Simulation summary

| Compound | Space group | Case | Method | V/N [Å3/atom] | experiment |
|---|---|---|---|---|---|
| Lu₃AlN | Pm3̄m | - | PET-OMAD-S (machine-learned potential) | 19.4 | - |
| Mg2Zn3Se2Te3 | R3m | - | DFT (r2SCAN) | 27.9 | - |
| CdZr3N4 | I4/mmm | - | r2SCAN+D3(BJ)+SOC | 12.2 | - |
| TaNbPt2 | C2/m | - | PET-MAD-S 1.6 (machine-learned potential) | 16.2 | - |
| InAl3P2Bi2 | Amm2 | - | DFT (r2SCAN) | 27.1 | - |
| KTe | Pbam | - | PBEsol+D4+SOC | 33.0 | KTe (P63/mmc): volume 42.70 Å³/atom (diffraction) |
| Sr2MnSnO6 | I4/m | - | DFT (r2SCAN) | 12.1 | - |
| MgPtO₃ | R3c | - | DFT (PBEsol) | 10.5 | - |
| MgCd₅S₄Se₂ | Cm | - | SevenNet-0 (machine-learned potential) | 26.9 | - |
| BaZn₄La | F4̄3m | - | HSE12 | 23.6 | - |
| LaIrBiO₆ | P312 | - | DFT (PBEsol) | 14.6 | - |
| ZrAl3 | Pm-3m | at 12 GPa | HISS | 15.5 | ZrAl3 (I4/mmm) at ambient pressure: volume 17.28 Å³/atom (diffraction) |
| Sc2CoIn | P4/mmm | -0.5% biaxial strain in the (100) plane | DFT (r2SCAN) | 19.0 | - |
| tetragonal SrHfO₃ | - | ε_biax = +1% in the (001) plane | rMS-RPBEl | 14.1 | - |
| Y2CoRu3P4 | C222 | +2% biaxial strain in the (001) plane | DFT (r2SCAN) | 15.5 | - |
| Y₃Ir₂Zn | P4/mmm | - | hybrid DFT (HSE06) | 20.8 | - |